Within PBEsol, Fe₃Si (triiron silicide) [Pm-3m] is found to have a D(E) averaged from about 0.2 eV below to about 0.2 eV above EF of 0.878 states/eV per atom, a ⟨vF⟩ of 2.179 10⁵ m/s, a spin polarization near the Fermi level of -50.08 %, a c11 of 245.5 GPa, a c12 of 190.7 GPa and a c44 of 128.2 GPa.
Within GLLB-SC, InTe (indium monotelluride) [R3m] is found to have a calculated band gap Eg of 0.59 eV. In experiments on InTe (tetragonal TlSe-type, I4/mcm), the band gap is 0.4 eV (77 K, scanning tunnelling spectroscopy).
Within PBE+D3(BJ), FeSe₂ (iron diselenide) [P-3m1] (remark: not the ground state) is found to have a calculated band gap Eg of 0.00 eV. Measurements on FeSe2 (orthorhombic, Pnnm) find a band gap of 1.0 eV.
InScN₂ [Pna2₁] was studied in PBE, where its energy relative to the P3m1 phase equals -4.25 meV per atom.
HfSSe [P3m1] (applied [0001]–[1-100] shear of +4.5%) was studied in WC, where its calculated band gap Eg equals 0.39 eV.
Within HSE06, ZrTiO4 [Cmmm] (-2% biaxial strain in the (001) plane) is found to have a calculated band gap Eg of 3.68 eV. As measured, unstrained ZrTiO4 (alloy, Pbcn) has a band gap of 3.65 eV (diffuse reflectance at room temperature).
Within PBE0@PBE, a nanosheet of Sn₂SSe is found to have a CBM depth below vacuum of 2.78 eV.
Cd₂SeTe [R3m] was studied in PBEsol, where its crystal density equals 5.747 g/cm3, its ⟨dNN⟩ equals 2.681 Å, its lattice constant a equals 4.451 Å, its c lattice constant equals 21.80 Å and its ⟨d⟩ from the Cd site to its 4 NNs equals 2.727 Å.